Task: estimate the optB86b-vdW result for hexagonal La2O2S (space group P-3m1) (+4.5% biaxial strain in the (0001) plane).
Answer: average volume per atom 20.5 Å3/atom
In experiments on unstrained La2O2S (P-3m1), the volume is 19.70 Å³/atom (diffraction).

Task: estimate the r²SCAN+SOC result for ordered Rb2Zr0.5Ti0.5As2 (space group I222).
Answer: average volume per atom 35.7 Å3/atom

Task: estimate the LAK result for YSc3O6 (space group R-3).
Answer: average volume per atom 13.5 Å3/atom

Q: What does DFT (PBEsol) give for wurtzstannite Cu2HgGeS4 (at 4 GPa)?
A: The average volume per atom is 18.6 Å3/atom.
Experimentally, Cu2HgGeS4 (I-42m) at ambient pressure has a volume of 19.84 Å³/atom (diffraction).

Task: estimate the PET-OMat-S (machine-learned potential) result for Ti3Pd5 (space group P4/mmm) (-2.4% uniaxial strain along [100]).
Answer: average volume per atom 15.7 Å3/atom

Task: estimate the r2SCAN meta-GGA result for Y8FeSb3Te4 (space group R-3m).
Answer: average volume per atom 29.1 Å3/atom

Task: estimate the rev-vdW-DF2 result for SbS2 (space group C2/m).
Answer: average volume per atom 25.1 Å3/atom

Task: estimate the OFR2 result for ThCu2Sb2 (space group P-3m1) (+1.5% biaxial strain in the (0001) plane).
Answer: average volume per atom 23.4 Å3/atom

Task: estimate the PET-MAD-S 1.6+D3(BJ) (machine-learned potential) result for Mg5ZnS4Te2 (space group P3m1).
Answer: average volume per atom 25.0 Å3/atom

Task: estimate the PET-OMat-S (machine-learned potential) result for TiAg (space group Pm-3m).
Answer: average volume per atom 17.7 Å3/atom
When TiAg (P4/mmm) is measured, the volume is 17.17 Å³/atom (diffraction).

Task: estimate the DFT (PBEsol) result for CaPtGa6 (space group P4/mmm) (+0.5% biaxial strain in the (001) plane).
Answer: average volume per atom 18.9 Å3/atom

Q: What does rev-vdW-DF2 give for Bi3Se4 (space group R-3m) (-3% biaxial strain in the (0001) plane)?
A: The average volume per atom is 28.8 Å3/atom.
Experiment gives unstrained Bi3Se4 (R-3m) a volume of 29.67 Å³/atom (diffraction).

Q: What does HSE06 hybrid DFT give for Ge6O (space group P-31m)?
A: The average volume per atom is 17.3 Å3/atom.

Task: estimate the MEAM (force field) result for Ni5Cu7 (space group P3m1) (-1.2% biaxial strain in the (0001) plane).
Answer: average volume per atom 11.2 Å3/atom

Q: What does MACE-MPA-0 (machine-learned potential) give for BeCu2PbSe4 (space group C2)?
A: The average volume per atom is 22.9 Å3/atom.

Q: What does OFR2 give for L12 Ni3Sn (-1% biaxial strain in the (001) plane)?
A: The average volume per atom is 12.3 Å3/atom.
Experimentally, unstrained Ni3Sn (Pm-3m) has a volume of 13.03 Å³/atom (diffraction).

Q: What does rVV10 give for CCl3F3Si (space group C2/m) (at 1.5 GPa)?
A: The average volume per atom is 18.3 Å3/atom.
When CCl3F3Si (C2/m) at ambient pressure is measured, the volume is 21.24 Å³/atom (diffraction).

Q: What does PET-OMat-S (machine-learned potential) give for Ti2Co8Zn3InGa2 (space group I4/mmm)?
A: The average volume per atom is 12.5 Å3/atom.

Task: estimate the r2SCAN meta-GGA result for Cu2SiSe3 (space group Cmc21).
Answer: average volume per atom 20.7 Å3/atom

Q: What does r2SCAN meta-GGA give for LaZn2GaAl (space group Imm2)?
A: The average volume per atom is 19.6 Å3/atom.

Q: What does DFT (PBEsol) give for In3Ga4SbAs6 (space group R3m) (+1% biaxial strain in the (0001) plane)?
A: The average volume per atom is 26.3 Å3/atom.

Task: estimate the r²SCAN+SOC result for Na2ThSb2 (space group P-3m1).
Answer: average volume per atom 31.7 Å3/atom

Q: What does MACE-MPA-0 (machine-learned potential) give for IrCoPbO6 (space group P-31m)?
A: The average volume per atom is 12.3 Å3/atom.

Q: What does PET-OMat-S (machine-learned potential) give for Nb2CN (space group P-3m1)?
A: The average volume per atom is 11.1 Å3/atom.

Q: What does DFT (PBEsol) give for In5GaAs3Sb3 (space group Pmm2)?
A: The average volume per atom is 30.4 Å3/atom.

Q: What does DFT (PBEsol) give for LaMoSbO6 (space group P312)?
A: The average volume per atom is 14.3 Å3/atom.

Q: What does r2SCAN meta-GGA give for Ba7Bi3S2 (space group I4/mmm)?
A: The average volume per atom is 43.7 Å3/atom.

Task: estimate the DFT (PBEsol) result for Ba7Y3C2 (space group Cmmm).
Answer: average volume per atom 38.3 Å3/atom

Q: What does r²SCAN+SOC give for Ca2HgSn (space group Fm-3m)?
A: The average volume per atom is 27.8 Å3/atom.

Q: What does EAM (force field) give for Pd6AuCu (space group P4/mmm)?
A: The average volume per atom is 14.7 Å3/atom.

Q: What does MACE-MPA-0 (machine-learned potential) give for Y2Zn17 (space group R-3m) (+2.4% biaxial strain in the (0001) plane)?
A: The average volume per atom is 16.5 Å3/atom.
As measured, unstrained Y2Zn17 (R-3m) has a volume of 16.07 Å³/atom (diffraction).

Q: What does PET-OMAD-S+D3(BJ) (machine-learned potential) give for tetragonal CHN (at 1 GPa)?
A: The average volume per atom is 11.1 Å3/atom.